DFT results

| compound | space group | system | theory | volume per atom [Å3/atom] | lab value |
|---|---|---|---|---|---|
| FeCoPt | P63/mmc | at 6 GPa | r²SCAN | 12.6 | - |
| tetragonal GaCu2AgTe4 | I-42m, tetragonal | under biaxial strain of -1% in the (001) plane | GGA-PBEsol | 26.7 | - |
| orthorhombic ordered Cd0.25Hg0.25Zn0.5S | Ama2, orthorhombic | - | PET-OMAD-S (machine-learned potential) | 21.9 | - |
| orthorhombic TaNaO3 | Cmmm, orthorhombic | - | HSE | 12.8 | TaNaO3 (Pnma): volume 12.54 Å³/atom (diffraction) |
| monoclinic C4H16Cl4FeN2 | P21/c, monoclinic | P = 1.5 GPa | r2SCAN+D3(BJ) | 10.0 | C4H16Cl4FeN2 (P21/c) at ambient pressure: volume 11.92 Å³/atom (173 K, diffraction) |
| tetragonal Ni2PtCo3 | I41/amd, tetragonal | under biaxial strain of -1.2% in the (001) plane | GGA-PBEsol | 11.1 | - |
| cubic AgSr2Sb | Fm-3m, cubic | - | r²SCAN | 31.3 | - |
| tetragonal Al5FeHf | P4/mmm, tetragonal | - | rMS-RPBEl | 16.1 | - |
| tetragonal OCl2 | I41/amd, tetragonal | P = 0.5 GPa | r2SCAN+D3(BJ) | 20.5 | - |
| Ti2InAl | P4/mmm | -1.6% biaxial strain in the (100) plane | HSE | 17.0 | - |
| CuAlS2 | P42/m | - | HSE | 26.0 | CuAlS2 (I-42d): volume 18.57 Å³/atom (diffraction) |
| Ta2CoZn | P4/mmm | - | rMS-RPBEl | 14.8 | - |
| hexagonal NbB2 | - | - | DFT-LDA | 9.1 | - |
| hexagonal SnZr4C2Sb | P-6m2, hexagonal | P = 3 GPa | GGA-PBEsol | 17.2 | - |
| trigonal Fe3LaSr2O9 | P-3m1, trigonal | under biaxial strain of -1% in the (0001) plane | SevenNet-l3i5 (machine-learned potential) | 11.8 | - |
| cubic VNaN2 | Fd-3m, cubic | - | r²SCAN | 17.1 | - |
| rhombohedral ReCsCl6 | R-3m, rhombohedral | - | GGA-PBEsol | 29.8 | - |
| hexagonal AlCu2Nb | P63/mmc, hexagonal | - | r²SCAN | 14.2 | - |
| orthorhombic ordered Cd0.5Zn0.5Se0.25Te0.75 | Fmm2, orthorhombic | - | PET-OMAD-S (machine-learned potential) | 29.5 | - |
| rhombohedral RhV3Hf2 | R-3m, rhombohedral | under biaxial strain of -0.5% in the (0001) plane | HSE | 15.9 | - |
| tetragonal CrNb7 | I4/mmm, tetragonal | - | DFT-LDA | 16.4 | - |
| monoclinic ordered SrMg0.5Cd1.5SbBi | Cm, monoclinic | - | r²SCAN | 31.5 | - |
| Mo3P2 | P4/mbm | - | GGA-PBEsol | 13.8 | - |
| orthorhombic Al2Pt2CoCrTi2 | Pmmm, orthorhombic | - | PET-OMat-S (machine-learned potential) | 14.1 | - |